formula & space group & system & functional & remark & result & experiment \\
\hline
U2Ni3Al & P63/mmc & (10-10) surface, 8.9 Å film & r²SCAN & - & net magnetic moment μ 0.76 μ_B/atom & - \\
L12 PtNi$_3$ & - & - & GGA-PBEsol & - & unit-cell parameter a 3.601 Å & a = 3.67 Å (cP4) \\
tetragonal Co$_2$PdNi & I$\bar{4}$m2, #119 & neutral Co vacancy (site 2 of 2), 32-site supercell & r²SCAN & - & average DOS within approximately ±0.4 eV of the Fermi level 0.860 states/eV per atom; spin polarisation in the vicinity of the Fermi level -69.73 %; total magnetization of the cell 37.81 Bohr magnetons; maximum spin magnetic moment on a single atom 2.143 Bohr magnetons & - \\
monoclinic ordered ZrSnS$_{3.5}$Se$_{0.5}$ & Pm, #6 & two-dimensional crystal, 2 monolayers & r²SCAN+rVV10 & - & cleaving energy 0.29 J/m² & - \\
rhombohedral Ba$_8$Pd$_3$P & R$\bar{3}$m, #166 & neutral P on the Pd site, 24-atom simulation cell, with respect to the elemental phases & GGA-PBEsol & - & formation energy E$_f$ -1.27 eV & - \\
orthorhombic KLiO & Cmce, #64 & - & r²SCAN+D4 & - & formation energy per atom -1.59 eV per atom & - \\
tetragonal NbAlC & P4/nmm, #129 & (110) facet, d$_{slab}$ = 6.6 Å & GGA-PBEsol & - & E$_{surf}$ 1.39 J/m² & - \\
monoclinic MgP$_4$ & P2$_1$/c, #14 & - & PET-OMat-S (machine-learned potential) & - & volume 19.8 Å³/atom & volume 19.46 Å³/atom (diffraction) \\
tetragonal MnFePtNi$_3$ & P4mm, #99 & (110) facet, d$_{slab}$ = 7.4 Å & HSEsol & - & average DOS within approximately ±0.2 eV of the Fermi level 0.253 states/eV per atom; spin polarisation in the vicinity of the Fermi level -5.14 %; maximum spin magnetic moment on a single atom 4.277 Bohr magnetons & - \\
CaHfO3 & R-3 & (10-11) surface, 9.1 Å film & LDA & - & computed VBM–CBM gap 3.57 eV & - \\
trigonal Hf$_5$Mo$_5$Ge$_6$ & P321, #150 & neutral Hf vacancy (15-fold site), 32-site supercell & optB88-vdW & - & average DOS within approximately ±0.4 eV of the Fermi level 0.633 states/eV per atom & - \\
LiNbO3-type LiTaO$_3$ & - & Ca substituting for Li, on 1 of 8 sublattice sites & GGA-PBEsol & doubtful & substitution energy E$_{sub}$ -0.58 eV & - \\